Calculated properties

According to PBEsol, MgSnP2 in I-42d (+2.4% uniaxial strain along [110]) (remark: without LO-TO splitting) has a highest optical phonon frequency at Γ of 352 1/cm.
According to PBEsol, Al4AsSb3 in Pmm2 (remark: doubtful) has a direction-averaged optical dielectric constant of 11.55, a directionally averaged lattice thermal conductivity κ_L at 300 K of 27.55 W/m-K, a Tr(κ_L)/3 at 300 K with zero isotopic mass variance of 27.98 W/m-K and a zero-frequency electronic refractive index (directional average) of 3.398.
According to PBEsol, L12 Al3Mg (using the MgGa3 cell parameters) has a λ_e-ph of 0.428 and an electron mean free path at 300 K of 16.86 nm.
According to MACE-MPA-0 (machine-learned potential), BeCa3N2O in P4/mmm (using the Sr3BeN2O cell parameters) has a min. optical phonon freq. at Γ (imag. as negative) of -42.48 1/cm.
At the r2SCAN level, Ti3Pt in Pm-3n (-1% biaxial strain in the (111) plane) shows a volume of 15.7 Å³/atom. Measurements on unstrained Ti3Pt (Pm-3n) find a volume of 15.91 Å³/atom (diffraction).
At the PET-OMat-S (machine-learned potential) level, CuLaLuNi in Amm2 (remark: without LO-TO splitting) shows a highest optical phonon frequency at Γ of 160 1/cm.
According to PET-MAD-S 1.6+D3(BJ) (machine-learned potential), Ga5N2P3 in R3m has an elastic tensor component C44 of 57.96 GPa, a ν_VRH of 0.261, a H_V (empirical estimate) of 9.688 GPa, a polycrystalline longitudinal elastic wave velocity v_l of 6.430 km s⁻¹, an aggregate shear-wave velocity V_S of 3.658 km s⁻¹ and a Debye temperature derived from elastic moduli of 477.8 K.
At the PBEsol level, AlInZr2 in P4/mmm shows an electron-phonon resistivity at 300 K of 22.1 micro-ohm cm.
At the MACE-MPA-0 (machine-learned potential) level, GeTiZr in P-62m shows a volume of 18.0 Å³/atom.
At the PET-OMAD-S (machine-learned potential) level, Cu3Au-type TiZn3 shows a ν_VRH of 0.275.
According to r2SCAN+rVV10, MgCd4S2Se3 in R3m (-3% uniaxial strain along [0001]) has a volume of 26.2 Å³/atom.
According to rev-vdW-DF2, Mo3Nb2W in P4/mmm (remark: doubtful: it includes the strain energy of another functional's geometry) has a formation energy per atom of -0.11 eV atom⁻¹.
According to HSE06, iridarsenite (iridium diarsenide) has a calculated band gap of 1.31 eV. As measured, IrAs2 (P21/c) has an optical gap of 1.0 eV (298 K, approximate).
At the HSE06 level, Ti2IrSi3 in P4/mmm shows a mean density of states in a window of roughly ±0.2 eV centred on E_F of 0.398 states/eV per atom.
At the vdW-DF-cx level, H4In3Te4Tl in P1 (remark: doubtful: it includes the strain energy of another functional's geometry) shows a formation energy per atom of -0.11 eV atom⁻¹.
According to RS-DDH, SrCaN12 in F222 has a calculated band gap of 6.37 eV.
According to GLLB-SC, Al2InN3 in Imm2 (-0.5% biaxial strain parallel to (010)) has a calculated band gap of 3.15 eV.
According to PBEsol, Ca2YS3 in P-3m1 (+3% uniaxial strain along [0001], other dimensions held) has a mean density of states in a window of roughly ±0.2 eV centred on E_F of 0.218 states/eV per atom, an E(ε) − E(0) of 7.184 meV per atom and a σ (uniaxial, tension positive) of 3.528 GPa.
At the HSE06 level, Br5Cl7Cs4Sn4 in Pm (remark: doubtful: the cell and its end members may not have kept one structure) shows a mixing enthalpy with respect to Pnma CsSnBr3 and Pnma CsSnCl3 of 4.166 meV per atom.
According to PBEsol, SeSnTeZn in Pm has a formation energy per atom of -0.30 eV atom⁻¹.
At the AM05 level, InRbS2 in R-3m shows a calculated direct gap E_g,dir of 2.001 eV.
According to LDA, geikielite (magnesium metatitanate) has a volume of 10.0 Å³/atom. As measured, it has a volume of 10.26 Å³/atom (diffraction).
According to r2SCAN, Ac2CaO4 in I4/mmm (remark: doubtful) has a directional harmonic mean hole mass ⟨1/m_h*⟩⁻¹ of 0.961 m0.
According to PBEsol, BaLaPt4 in F-43m has a formation energy per atom of -0.90 eV atom⁻¹.
At the HISS+SOC level, Ag4Te4Ti in I-42m ((110) biaxial strain, ε_∥ = -4.5%, ε_⊥ = 0) shows a calculated direct gap E_g,dir of 1.988 eV, an E(ε) − E(0) of 37.26 meV per atom and a mean in-plane normal stress in the tension-positive convention of -5.060 GPa.
At the PBEsol level, Si4GeC3 in P-43m (-1.6% biaxial strain in the (001) plane) shows a mean density of states in a window of roughly ±0.2 eV centred on E_F of 0.137 states/eV per atom, an E(ε) − E(0) of 6.095 meV per atom and a mean in-plane normal stress in the tension-positive convention of -4.976 GPa.
At the SevenNet-l3i5 (machine-learned potential) level, TaVZr2 in R-3m (remark: not the ground state) shows a formation energy per atom of 0.27 eV atom⁻¹.
At the HSE06 level, CHfN3Ta3 in Pm-3m shows a formation energy per atom of -1.08 eV atom⁻¹.
At the r2SCAN-L level, YBaCuFeO5 in P4mm (remark: not the ground state) shows a net magnetic moment μ of 0.53 μ_B/atom.
At the SevenNet-l3i5 (machine-learned potential) level, CuInTi in P63/mmc shows a min. optical phonon freq. at Γ (imag. as negative) of 60.79 1/cm.
According to LDA, Au2In in I4/mcm has a volume of 19.8 Å³/atom.
At the PET-MAD-S 1.6 (machine-learned potential) level, AlGa2P2Sb in P3m1 shows a volume of 23.0 Å³/atom.